Calculated properties

Compound; Space group; System; Theory; Remark; Result; measured
MgRb₂SiSe₄; I4̄2m; -; r²SCAN; -; hole effective mass (harmonic mean over directions) 1.451 m_e; -
Ti2Co3NiAl6; I4mm; -; r²SCAN; -; formation energy -0.52 eV/atom; -
AlGa₂Sb₂As; Imm2; -; r²SCAN; without LO-TO splitting; ω_max(Γ) 329 cm-1; -
PdLa₂Si; Amm2; lattice parameters set to La₂CuSi values; GGA-PBEsol; -; "DOS within ~0.2 eV of E_F 0.818 states/eV per atom; average v_F 2.398 10⁵ m/s; orientationally averaged unscreened plasma frequency 2.320 eV; direction-averaged ρλ 27.17 10⁻¹⁶ Ω m²"; -
Mo₈W; I4/mmm; under biaxial strain of +1.2% in the (100) plane; r²SCAN; -; theoretical energy gap 0.00 eV; -
TlHCl; I4/mmm; -; PET-MAD-S 1.6 (machine-learned potential); -; lowest optical-branch frequency at the BZ center (negative for an imaginary mode) 26.11 cm-1; -
10H-SiC; P3m1; at 12 GPa; OFR2; -; average volume per atom 9.9 Å³/atom; SiC (P3m1) at ambient pressure: volume 10.34 Å³/atom (diffraction)
AuCa₄; Pm3̄m; -; r²SCAN; -; DOS within ~0.2 eV of E_F 0.949 states/eV per atom; -
Bi₂BaO₄; Cmcm; -; r²SCAN; -; formation energy -1.69 eV/atom; -
Si₂GeC; Cm; -; revTPSS; doubtful: it includes the strain energy of another functional's geometry; formation energy 0.26 eV/atom; -
ZnGeN2; I-42d; -; GGA-PBEsol; -; "crystal density 6.105 g/cm³; average nearest-neighbour interatomic distance 1.907 Å; a 4.541 Å; unit-cell parameter c 8.761 Å; average distance from the Zn site to its 4 nearest neighbors 2.026 Å"; -
NiPdTiSi; F4̄3m; -; GGA-PBEsol; -; lowest optical-branch frequency at the BZ center (negative for an imaginary mode) 68.41 cm-1; -
RuCs₂ClBr₅; I4mm; -; AM05; doubtful: it includes the strain energy of another functional's geometry; formation energy -1.06 eV/atom; -
AlPd₃; R3̄m; -; PET-OMAD-S (machine-learned potential); -; average volume per atom 14.2 Å³/atom; -
InSc₃N₄; Pm3̄m; pressurized to 3 GPa; GGA-PBEsol; -; "lowest optical-branch frequency at the BZ center (negative for an imaginary mode) 160.0 cm-1; lattice thermal conductivity at 300 K, averaged over x, y and z 20.96 W/(m K); κ_l,avg (300 K, no isotope scattering) 20.98 W/(m K)"; -
rock-salt ZrN; Fm-3m; +2.4% uniaxial strain along [001], other dimensions held; r²SCAN; -; "bulk resistivity × MFP, basal plane 6.687 10⁻¹⁶ Ω m²; c-axis resistivity–mean free path product 7.008 10⁻¹⁶ Ω m²; strain energy 10.80 meV atom⁻¹; axial stress under uniaxial loading (tensile positive) 11.38 GPa"; -